DFT results

Formula & Space group & System & Method & Volume [Å³ per atom] & measured \\
\hline
gallium(III) oxide & R-3 & at 3 GPa & DFT (r2SCAN) & 9.9 & Ga2O3 (C2/m) at ambient pressure: volume 10.44 Å³/atom (273 K, diffraction) \\